Calculated properties

With SevenNet-l3i5 (machine-learned potential), we obtain for orthorhombic TiZrHf3N5 [Imm2] a lowest zone-centre optic mode frequency (negative when imaginary) of 93.59 cm⁻¹.

With MACE-MPA-0 (machine-learned potential), we obtain for hexagonal AgSrAs [P63/mmc] (-2.4% uniaxial deformation along [1-100]) a lowest zone-centre optic mode frequency (negative when imaginary) of 59.24 cm⁻¹.

Calculations on trigonal SnTiS4 [P-3m1] with PBE+D3(BJ) yield a lowest zone-centre optic mode frequency (negative when imaginary) of 33.35 cm⁻¹.

Calculations on monoclinic CPb3 [Pm] with PET-OMAD-S (machine-learned potential) yield a lowest zone-centre optic mode frequency (negative when imaginary) of 12.39 cm⁻¹.

With PET-OMAD-S (machine-learned potential), we obtain for tetragonal TaLi2PO6 [P4/m] a lowest zone-centre optic mode frequency (negative when imaginary) of -512.7 cm⁻¹.

Calculations on orthorhombic Al3O4 [Imma] with PBE yield a lowest zone-centre optic mode frequency (negative when imaginary) of -289.5 cm⁻¹.

With PBE, we obtain for an atomically thin sheet of MoSSe (+1% in-plane biaxial strain) a lowest zone-centre optic mode frequency (negative when imaginary) of 198.4 cm⁻¹.

With PET-OMat-S (machine-learned potential), we obtain for α-cristobalite GeO2 [P41212] a lowest zone-centre optic mode frequency (negative when imaginary) of 56.40 cm⁻¹.

With PET-OMat-S (machine-learned potential), we obtain for orthorhombic Al8CuNi6Pt [Pmmm] a lowest zone-centre optic mode frequency (negative when imaginary) of 73.89 cm⁻¹.

Calculations on NaAgTa2O6 [R3] with PBEsol yield a lowest zone-centre optic mode frequency (negative when imaginary) of 36.12 cm⁻¹.

Calculations on KCrH3 [Pm-3m] with r2SCAN yield a lowest zone-centre optic mode frequency (negative when imaginary) of 181.4 cm⁻¹.

Calculations on lonsdaleite Ge with PBE yield a lowest zone-centre optic mode frequency (negative when imaginary) of 50.27 cm⁻¹.

With PBEsol, we obtain for an atomically thin sheet of ZrS2 a lowest zone-centre optic mode frequency (negative when imaginary) of 159.9 cm⁻¹.

With rVV10, we obtain for WMoTe4 [P-6m2] (+1.6% uniaxial strain along [1-100], other dimensions held) a lowest zone-centre optic mode frequency (negative when imaginary) of 20.92 cm⁻¹.

Calculations on monoclinic CaBrCl [P2/m] (biaxially strained by -1.2% in the (001) plane) with PBEsol yield a lowest zone-centre optic mode frequency (negative when imaginary) of 31.27 cm⁻¹, a direction-averaged optical dielectric constant of 3.096 and a polarization-averaged long-wavelength refractive index of 1.760.

With vdW-DF, we obtain for cubic TaCdO3 [Pm-3m] (using the HgTaO3 cell parameters) a lowest zone-centre optic mode frequency (negative when imaginary) of 58.51 cm⁻¹.

Calculations on cubic LiPtSi [F-43m] ((001)-plane biaxial strain: +3%, cell clamped out of plane) with AM05 yield a lowest zone-centre optic mode frequency (negative when imaginary) of 232.4 cm⁻¹.

Calculations on cubic AlN [Fm-3m] (biaxially strained by -0.8% in the (111) plane) with PBE+D4 yield a lowest zone-centre optic mode frequency (negative when imaginary) of 494.9 cm⁻¹.

Calculations on WMo2 [P-3m1] with r2SCAN yield a lowest zone-centre optic mode frequency (negative when imaginary) of 182.9 cm⁻¹.

With LDA, we obtain for GaAlN2 [P-6m2] a lowest zone-centre optic mode frequency (negative when imaginary) of -288.6 cm⁻¹ and a direction-averaged optical dielectric constant of 5.391. Experiment gives Al0.5Ga0.5N (alloy, P63mc) an electronic permittivity of 4.4 (film, in the basal plane, infrared ellipsometry).

With PBE, we obtain for tetragonal AgRuWTi [P4mm] a lowest zone-centre optic mode frequency (negative when imaginary) of 108.7 cm⁻¹.

With rigid-ion Morse (force field), we obtain for orthorhombic Ti3ZrO8 [Cmmm] (shear strain of +4.5% between the [100] and [010] directions) a lowest zone-centre optic mode frequency (negative when imaginary) of 203.0 cm⁻¹.

Calculations on hexagonal TiS [P-6m2] (uniaxially strained by +2% along [0001], zero transverse strain) with PET-OMAD-S (machine-learned potential) yield a lowest zone-centre optic mode frequency (negative when imaginary) of 338.6 cm⁻¹.

Calculations on orthorhombic PdYKO3 [Imm2] with PET-OMAD-S (machine-learned potential) yield a lowest zone-centre optic mode frequency (negative when imaginary) of -103.3 cm⁻¹.